Calculations on NaCl-type CuBr with GFN1-xTB (tight binding) yield an incompressibility of 68 GPa. As measured, CuBr (F-43m) has a bulk modulus of 36.6 GPa (powder, high-pressure neutron diffraction).